How well do first-principles methods describe Pr2SiO4Te (Pbcm)?

Volume
- calculated, r²SCAN: 16.41 Å³/atom
- expt.: 16.14 Å³/atom (diffraction)